DFT results

## Nb3MoS2Se6 (P3m1)
rev-vdW-DF2 results
remark: doubtful
near-Fermi-level density of states (DOS, window half-width ≈ 0.4 eV): 0.555 states/eV per atom

## V4SeTe7 (P3m1)
DFT (LDA) results
magnetization M: 0.2 μB per atom

## Ca1 Cl3 Tl1 (Pm-3m), lattice parameters set to CsCaCl3 values
GW (G₀W₀@PBE) results
calculated VBM–CBM gap: 6.0 eV

## NaNbO3 (Amm2)
DFT-PBE results
atomic volume: 13 Å³ per atom
expt.: NaNbO3 (Pbcm): volume 11.88 Å³/atom (diffraction)

## B1 In1 N1 P1 (P-6m2)
rev-vdW-DF2 results
formation enthalpy: 2.0 eV atom⁻¹

## Fe4 Pd1 Ru1 (Cmme), -1.2% (001) biaxial strain
DFT-PBE results
magnetization M: 1.9 μB per atom

## ordered Ga0.8Al0.2As (I-4m2)
PET-MAD-S 1.6 (machine-learned potential) results
Hill shear modulus: 40.27 GPa
modulus of elasticity (Hill average): 99.93 GPa
Voigt-Reuss-Hill Poisson ratio ν_VRH: 0.241
theoretical Vickers hardness (Hv, empirical model): 6.081 GPa
isotropic aggregate VP: 4.883 km/s
transverse elastic wave velocity in the polycrystal: 2.853 km/s

## Ba4 O1 Rb1 Sb3 (I4/mcm), +1% (001) biaxial strain
DFT-PBE results
ΔE vs. the undeformed cell: 1.010 meV/atom
average in-plane stress (tensile positive): 0.463 GPa

## Ge1 S1 Se1, two-dimensional structure
HSE06+SOC results
calculated VBM–CBM gap: 0.6 eV

## Al2 Ba1 Hf1 O6 (I-42m)
revTPSS results
calculated VBM–CBM gap: 3.4 eV

## As2 Ga4 P1 Sb1 (I-42m)
PET-OMAD-S (machine-learned potential) results
atomic volume: 23 Å³ per atom

## S2 Ta1, two-dimensional structure
DFT-PBEsol results
remark: without LO-TO splitting
ω_max(Γ): 393 cm^-1

## Hf3 N2 O3 (Cmcm), +1.5% [001] uniaxial strain
DFT (r2SCAN) results
lattice parameter a: 4.002 Å
unit-cell edge length b: 10.44 Å
cell parameter along the c axis: 10.64 Å
calculated density: 9.132 g/cm³
mean nearest-neighbour distance: 2.078 Å
minimum distance from O to its nearest neighbors: 2.056 Å

## O3 Pb1 Te1 (P2_1/m), +2% [010] uniaxial strain
DFT (r2SCAN) results
lattice parameter a: 4.343 Å
unit-cell edge length b: 5.763 Å
cell parameter along the c axis: 7.128 Å
calculated density: 7.155 g/cm³
mean nearest-neighbour distance: 2.004 Å
minimum distance from Pb to its nearest neighbors: 2.486 Å
expt.: unstrained O3 Pb1 Te1 (cubic): density 7.39 g/cm³ (directly measured density)

## epsilon-Hf3N2, +2% [0001] uniaxial strain
DFT-PBE results
atomic volume: 14 Å³ per atom

## C3 Ge2 Sn5 (P3m1)
DFT-PBEsol results
atomic volume: 20 Å³ per atom